According to DFT (r2SCAN), copper platinum sulfide (CuPtS2) (Pmna) has a resistivity times mean free path along worst axis of 35.9 ×10⁻¹⁶ Ω m².
At the DFT (r2SCAN) level, calcium hafnium niobium nitride (Ca3Hf2NbN6) (C2/m) shows a formation energy of -1.67 eV/atom.
At the r2SCAN+rVV10 level, intermetallic Sr3Pd4Bi4 (Immm) shows a states at Fermi level with spin-orbit coupling of 0.45 per eV per atom.
According to DFT (r2SCAN), intermetallic ScZnGa (Imm2) has a bulk modulus of 87 GPa.
At the DFT (r2SCAN) level, Ag2Mn2AlS6 (C2/m) shows a site moments (Ag) of -0.05 μB and a site moments (Mn) of 3.53 μB.
At the DFT (r2SCAN) level, YScSi4CN6 (P63mc) shows an energy above hull of 36 meV/atom, a cohesive energy of 6.23 eV/atom and a density of 3.89 g/cm³.
At the DFT (r2SCAN) level, intermetallic Mg2InGa8 (P4/mmm) shows an elastic constant (C11) of 91.4 GPa, an elastic constant (C12) of 28.9 GPa, an elastic constant (C13) of 42.6 GPa, an elastic constant (C33) of 78.5 GPa, an elastic constant (C44) of 7.3 GPa and an elastic constant (C66) of 16.3 GPa.
According to DFT (r2SCAN), yttrium magnesium vanadium sulfide (Y3Mg2VS8) (R-3m) has an energy above hull of 58 meV/atom, a cohesive energy of 5.08 eV/atom and a density of 3.17 g/cm³.
According to DFT (r2SCAN), LaCoGa3 (I4mm) has a nearest neighbours (Co–Ga) of 2.41 Å and a nearest neighbours (La–Ga) of 3.19 Å.
At the DFT (r2SCAN) level, Zr10CrSb4As (I422) shows a net magnetic moment of 0.00 μB/atom.
At the r2SCAN+rVV10 level, Ba2In2As2P (C2/m) shows an electrons per atom (filled shells, Ba 5p) of 6.0, a band centre from the Fermi level (filled shells, Ba 5p) of -12.94 eV, an electrons per atom (filled shells, In 5s) of 1.1, a band centre from the Fermi level (filled shells, In 5s) of -5.84 eV, an electrons per atom (filled shells, In 5p) of 1.9 and an electrons per atom (filled shells, As 4s) of 1.7.
According to hybrid DFT (HSE06), platinum dioxide (R-3m) has a calculated least direct gap of 3.61 eV, a calculated band gap with spin-orbit coupling of 3.19 eV and a calculated least direct gap with spin-orbit coupling of 3.63 eV. As measured, PtO2 (P-3m1) has a band gap of 1.8 eV (nanostructure, quoted from Jin et al.).
At the DFT (r2SCAN) level, intermetallic SrNi2Ga2 (I4/mmm) shows a width of hyperbolic range of 0.00 eV and a mean interband ε2 from 800 to 2500 nm of 19.
At the DFT (r2SCAN) level, intermetallic La3RuIn (P-1) shows a formation energy of -0.44 eV/atom.
At the DFT (r2SCAN) level, Gd-155 Mossbauer data on LaGdZn2As2O2 (P4mm) shows an isomer shift against a source in SmPd3 (Gd) of 0.55 mm/s, a quadrupole coupling (Gd) of 8.20 mm/s, a field gradient Vzz (Gd) of 18.6 ×10²¹ V/m² and a field gradient's asymmetry (Gd) of 0.00.
According to r2SCAN+rVV10, potassium samarium holmium telluride (K2SmHoTe4) (P2/m) has an electron mass (along b) of 0.42 m_e, an electron mass (along a) of 0.45 m_e and an electron mass (normal to the ab plane) of 0.77 m_e.
At the DFT (r2SCAN) level, intermetallic PdPt2Sn4 (R-3m) (remark: metallic, and in good metals electrons carry most of the heat) shows an electronic thermal conductivity by Wiedemann Franz at 300 K of 63 W/(m K), a bulk over shear modulus of 3.03, a longitudinal sound speed of 3.95 km/s, a transverse sound speed of 1.89 km/s, a mean sound speed of 2.13 km/s, a Debye temperature of 229 K and a minimum lattice thermal conductivity of 0.56 W/(m K).
According to DFT (r2SCAN), Y3PtAl5 (P-62m) has a unscreened plasma energy of free electrons of 3.02 eV, a lowest plasmon of 14.50 eV, a sunlight absorbed by an opaque piece of 47 %, a daylight through a 10 nm film of 20 %, a width of hyperbolic range of 0.00 eV and a mean interband ε2 from 800 to 2500 nm of 25.
At the DFT (r2SCAN) level, Nb6WIr (Amm2) shows a resistivity times mean free path along worst axis of 12.3 ×10⁻¹⁶ Ω m².
According to r2SCAN+rVV10, PtSbSe4 (C2/m) has a mean Bader charge (Pt) of 0.18 e, a mean Bader charge (Sb) of 1.09 e and a mean Bader charge (Se) of -0.32 e.
At the r2SCAN+U level, GeVF4 (Pmn2_1) shows a Curie temperature of 13 K, a mean field temperature of 23 K, a Curie Weiss temperature of 23 K, a magnon bandwidth of 7.7 meV, a spin wave stiffness of 6.5 meV Å² and an exchange stiffness of 0.10 pJ/m.
According to DFT (r2SCAN), lithium cerium uranium selenide (Li3Ce2USe6) (C2/m) has an electron density of states mass of 0.79 m_e, an effective density of conduction states at 300 K of 1.8e+19 per cm³, a distance to the next conduction band of its spin of 0.22 eV, a distance to the conduction bottom of the other spin of 0.32 eV, a hole mass of 8.5 m_e and a hole density of states mass of 8.9 m_e.
According to DFT (r2SCAN), Y2Pt3Zn (P63/mmc) has a states at the Fermi level of 0.47 per eV per atom.
According to DFT (r2SCAN), intermetallic Mg2RhGa6 (P-3m1) has an interband ε2 (3 eV) of 19 and an interband ε2 (5 eV) of 6.4.
At the DFT (r2SCAN) level, ZrPd3Zn2 (P4/mmm) shows a calculated band gap of 0.00 eV.
According to DFT (r2SCAN), intermetallic NbAu (Cmme) has an absorption of a small sphere in water (400 to 700 nm) of 14 μm²/μm³ and an absorption of a small sphere in water (700 to 1350 nm) of 4.1 μm²/μm³.
At the r2SCAN+rVV10 level, sodium lead lanthanum bromide (NaPbLaBr6) (P-31c) shows a formation energy of -1.71 eV/atom.
At the r2SCAN+rVV10 level, lead indium bromide (PbIn2Br4) (C2/m) shows a mean electron effective mass of 0.23 m_e.
According to r2SCAN+rVV10, zirconium antimonide (ZrSb) (P6_3/mmc) has an electrons per atom (filled shells, Zr 4d) of 3.2, a band centre from the Fermi level (filled shells, Zr 4d) of -2.61 eV, an electrons per atom (filled shells, Sb 5s) of 1.5, a band centre from the Fermi level (filled shells, Sb 5s) of -10.11 eV, an electrons per atom (filled shells, Sb 5p) of 3.7 and a band centre from the Fermi level (filled shells, Sb 5p) of -3.43 eV.
At the r2SCAN+U level, NH4VP2O7 (P2_1/c) shows an elastic constant (C11) of 86.1 GPa, an elastic constant (C12) of 37.6 GPa, an elastic constant (C13) of 30.3 GPa, an elastic constant (C22) of 119 GPa, an elastic constant (C23) of 27.6 GPa and an elastic constant (C33) of 155 GPa.
At the DFT (r2SCAN) level, Sc4AuGeC2 (P-6m2) shows a states at Fermi level with spin-orbit coupling of 0.33 per eV per atom.
At the DFT (r2SCAN) level, V3Fe (P4/mmm) shows a mean Bader basin volume (V) of 12.0 Å³ and a mean Bader basin volume (Fe) of 14.8 Å³.